Cu2La (P6/mmm) by MS2 → electronic density of states near the Fermi level (within about 0.2 eV) 0.604 states/eV per atom, mean Fermi speed 5.443 10⁵ m/s
NNbRu (P4/nmm) by TPSS → electronic density of states near the Fermi level (within about 0.2 eV) 0.662 states/eV per atom
CsHgBr3 (Pm-3m) by PW91 (remark: doubtful) → electronic density of states near the Fermi level (within about 0.2 eV) 0.107 states/eV per atom
Ge3Pt2 (P-3m1) by DFT-LDA → electronic density of states near the Fermi level (within about 0.2 eV) 0.472 states/eV per atom
bcc molybdenum by DFT (PBE) → electronic density of states near the Fermi level (within about 0.2 eV) 0.614 states/eV per atom, mean Fermi speed 8.069 10⁵ m/s, orientationally averaged unscreened plasma frequency 8.833 eV, (ρλ)_avg over directions 5.862 10⁻¹⁶ Ω m² [experiment: plasma energy 7.5 eV; Mo (Im-3m): product of resistivity and mean free path 6.2 10⁻¹⁶ Ω m² (film, 295 K, by Fuchs' model, Fuchs-Sondheimer fit of resistivity against thickness)]
hexagonal tungsten monocarbide (P-6m2) by r2SCAN meta-GGA → electronic density of states near the Fermi level (within about 0.2 eV) 0.131 states/eV per atom
C2TaZr (P4/mmm) by DFT (PBEsol) → electronic density of states near the Fermi level (within about 0.2 eV) 0.283 states/eV per atom, mean Fermi speed 7.530 10⁵ m/s, orientationally averaged unscreened plasma frequency 6.370 eV, basal-plane Drude plasma energy ħω_p 6.282 eV, Drude plasma frequency for light polarized along c 6.542 eV, (ρλ)_avg over directions 9.782 10⁻¹⁶ Ω m²
cobalt monotelluride (P63/mmc), lattice parameters set to RhTe values by DFT (PBEsol) → electronic density of states near the Fermi level (within about 0.2 eV) 1.118 states/eV per atom, mean Fermi speed 2.987 10⁵ m/s, (ρλ)_avg over directions 10.51 10⁻¹⁶ Ω m²
Al2InN2Sb (I-4m2) by DFT (PBEsol) → electronic density of states near the Fermi level (within about 0.2 eV) 0.365 states/eV per atom
AgAl3PtRh (P4mm), lattice parameters set to RhPtNiAl3 values by DFT (PBEsol) → electronic density of states near the Fermi level (within about 0.2 eV) 0.356 states/eV per atom, orientationally averaged unscreened plasma frequency 5.442 eV, basal-plane Drude plasma energy ħω_p 5.840 eV, Drude plasma frequency for light polarized along c 4.543 eV, (ρλ)_avg over directions 11.46 10⁻¹⁶ Ω m², ρλ perpendicular to the c-axis 9.952 10⁻¹⁶ Ω m²
fluorite-type PtGa2 (Fm-3m) by DFT (PBEsol) → electronic density of states near the Fermi level (within about 0.2 eV) 0.378 states/eV per atom, mean Fermi speed 10.62 10⁵ m/s, orientationally averaged unscreened plasma frequency 8.246 eV, (ρλ)_avg over directions 8.103 10⁻¹⁶ Ω m²
Mo2TaTi (P2/m), lattice parameters set to TaWMo2 values by r2SCAN meta-GGA → electronic density of states near the Fermi level (within about 0.2 eV) 1.119 states/eV per atom, mean Fermi speed 3.893 10⁵ m/s, orientationally averaged unscreened plasma frequency 6.565 eV, (ρλ)_avg over directions 6.238 10⁻¹⁶ Ω m²
Heusler HfNi2Al (Fm-3m) by TPSS → electronic density of states near the Fermi level (within about 0.2 eV) 0.710 states/eV per atom, mean Fermi speed 3.892 10⁵ m/s
hcp cadmium metal by PW91 → electronic density of states near the Fermi level (within about 0.2 eV) 0.307 states/eV per atom, mean Fermi speed 12.14 10⁵ m/s, orientationally averaged unscreened plasma frequency 8.186 eV, basal-plane Drude plasma energy ħω_p 7.907 eV, Drude plasma frequency for light polarized along c 8.719 eV, (ρλ)_avg over directions 10.46 10⁻¹⁶ Ω m²
rutile-type ruthenium oxide, P = 1.5 GPa by optB88-vdW → electronic density of states near the Fermi level (within about 0.2 eV) 0.554 states/eV per atom
MoN3TiZr (I4mm) by DFT (PBEsol) → electronic density of states near the Fermi level (within about 0.2 eV) 0.498 states/eV per atom